DFT results

1. cadmium germanium arsenide [Amm2, #38], -1% equibiaxial strain in (001): SevenNet-0 (machine-learned potential) energy relative to the unstrained cell 0.388 meV/atom, mean in-plane stress, positive in tension -0.237 GPa
2. AlSc4N5 [R-3m, #166]: DFT-PBE (remark: doubtful: it includes the strain energy of another functional's geometry) formation energy -1.76 eV/atom
3. Mo2Nb2O11 [R-3m, #166]: PBE+D3(BJ) formation energy -2.27 eV/atom
4. LaSO [Cmce, #64], under uniaxial strain of +1.5% in the [100] direction: r²SCAN0 calculated band gap 3.31 eV [experiment: unstrained LaSO (Cmce): band gap 2.56 eV (powder, diffuse reflectance)]
5. FeNi [P-6m2, #187]: DFT-PBEsol lattice constant a 2.473 Å, lattice constant c 4.061 Å, density 8.845 g/cm³, mean distance to the nearest neighbour 2.473 Å [experiment: FeNi (tetrataenite, P4/mmm): density 8.275 g/cm³ (calculated from cell)]
6. famatinite Cu3SbS4, -1% equibiaxial strain in (001): DFT-r2SCAN lattice constant a 5.318 Å, lattice constant c 10.87 Å, density 4.758 g/cm³, mean distance to the nearest neighbour 2.302 Å, shortest distance from S to its first shell of neighbours 2.282 Å, longest distance from S to its first shell of neighbours 2.433 Å [experiment: unstrained Cu3SbS4 (famatinite, I-42m): a = 5.384, c = 10.77 Å (299 K, X-ray diffraction), density 4.52 g/cm³]
7. LiOsO3 [R-3c], +3% biaxial strain in the (0001) plane, other dimensions held: RPBE density of states within about 0.2 eV of the Fermi level 0.581 states/eV per atom
8. Al4Se3S [P3m1, #156], at the lattice parameters of Ga4Se3S: mBJ electron effective mass 0.63 m_e
9. Ti2SrPbO6 [I-42m, #121]: MACE-MPA-0 (machine-learned potential) formation energy -2.88 eV/atom
10. Li [Im-3m]: DFT-PBE bulk modulus 14 GPa [experiment: bulk modulus 11.9 GPa (298 K, from elastic constants measured by EBSD-coupled nanoindentation)]
11. YCl3, sheet, -0.75% biaxial strain in its plane: HSE06@PBE ionization potential 9.38 eV
12. CeLaB6C6 [R3m, #160]: DFT-PBEsol (remark: doubtful) density of states within about 0.4 eV of the Fermi level 0.530 states/eV per atom
13. h-magnesium oxide [P63/mmc, #194], under biaxial strain of -2.4% in the (11-20) plane, other dimensions fixed: DFT-PBE energy relative to the unstrained cell 12.88 meV/atom, mean in-plane stress, positive in tension -7.637 GPa
14. titanium [P6/mmm, #191]: DFT-PBE lattice constant a 4.581 Å, lattice constant c 2.832 Å, density 4.634 g/cm³, mean distance to the nearest neighbour 2.707 Å [experiment: a = 4.625, c = 2.813 Å (ω); Ti (α, hexagonal, P63/mmc): density 4.5 g/cm³]
15. niobium phosphide [P-6m2, #187]: PET-OMAD-S (machine-learned potential) elastic constant C44 170.1 GPa
16. rhombohedral barium titanate [R3m, #160], -3% equibiaxial strain in (0001): rigid-ion Morse (force field) (remark: doubtful) energy relative to the unstrained cell 29.64 meV/atom, mean in-plane stress, positive in tension -13.05 GPa